TaCuAl in P-62m; HSE06; computed band gap 0.00 eV
gallium aluminum nitride Ga<sub>2</sub>AlN<sub>3</sub> in P3m1; DD-r2SCANH; computed band gap 4.15 eV [experiment: Ga2AlN3 (alloy, P63mc): band gap 4.09 eV (film, photoluminescence peak)]
Mo3Pt2Cu3 in P-4m2; HSE06; computed band gap 0.00 eV
zinc-blende ZnSe, strained +3.6% in shear between [110] and [001]; HSEsol; computed band gap 2.16 eV [experiment: ZnSe (F-43m): band gap 2.7 eV (p-type)]